DFT results

BiTa29N50 (space group Amm2) / r2SCAN meta-GGA / calculated VBM–CBM gap: 0.98 eV
carbon dioxide phase I / HSE06 hybrid DFT / calculated VBM–CBM gap: 8.73 eV
GdN (space group Fm-3m) / r2SCAN meta-GGA / calculated VBM–CBM gap: 0.00 eV; vs measured: GdN (Fm-3m): band gap = 0.95 eV (film, 95 nm, optical absorption)
Au₃Li₂ (space group P4₁32, #213) / r2SCAN meta-GGA / calculated VBM–CBM gap: 0.00 eV
In3GaN4 (space group Pmn21) / HSE06+D3 / calculated VBM–CBM gap: 1.27 eV
Ta₂HfB₂C₂ (space group P-6m2, #187) / GGA-PBEsol / calculated VBM–CBM gap: 0.00 eV
ZrLa₂Te₄Se (space group Pnma, #62) / r²SCAN+rVV10 / calculated VBM–CBM gap: 0.93 eV
Nb₂SrSe₄ (space group Pbcm, #57) / evGW0 / calculated VBM–CBM gap: 1.06 eV
Ta₃B₂C₂ (space group P-6m2, #187) / r2SCAN meta-GGA / calculated VBM–CBM gap: 0.00 eV
SiSBr₂ (space group C2/c, #15) / HSEsol / calculated VBM–CBM gap: 4.43 eV
HgAg₂SiS₄ (space group I-4, #82) / r²SCAN+rVV10 / calculated VBM–CBM gap: 1.18 eV
Ga₂Mg₅La₁₀Ge₃O₂₉ (space group P1, #1) / r²SCANh / calculated VBM–CBM gap: 4.42 eV
Ta₃Zr₂La₂NaS₁₀ (space group Cm, #8) / HSE06 hybrid DFT / calculated VBM–CBM gap: 0.69 eV
CdZnAsCl (space group Pna21) / HSE06 hybrid DFT / calculated VBM–CBM gap: 1.96 eV
YCu16In8B7Se32 (space group P-4) / r²SCANh / calculated VBM–CBM gap: 1.52 eV
BiCu₆Ca₆SbP₄ (space group Amm2, #38) / r²SCANh / calculated VBM–CBM gap: 0.48 eV
Sn₁₁GaSr₄O₁₆ (space group P1, #1) / HSE06 hybrid DFT / calculated VBM–CBM gap: 1.39 eV
Sn₄RhSc₄ (space group C2/m, #12) / r2SCAN meta-GGA / calculated VBM–CBM gap: 0.00 eV
Ca₃HgO₆ (space group C2, #5) / HSE06 hybrid DFT / calculated VBM–CBM gap: 3.07 eV
Ga₃Li₃N₄ (space group R3m, #160) / r2SCAN meta-GGA / calculated VBM–CBM gap: 1.20 eV
GaAlS3 (space group Cc) / HSE06 hybrid DFT / calculated VBM–CBM gap: 3.44 eV
InBaF₅ (space group P2₁/c, #14) / HSE06 hybrid DFT / calculated VBM–CBM gap: 7.23 eV
Sc3TiTa4C8 (space group R-3m) / r2SCAN meta-GGA / calculated VBM–CBM gap: 0.00 eV
InPb₅Cs₆Br₁₈ (space group P-1, #2) / DD-RSH-CAM with r²SCAN's spin-orbit coupling / calculated VBM–CBM gap: 1.70 eV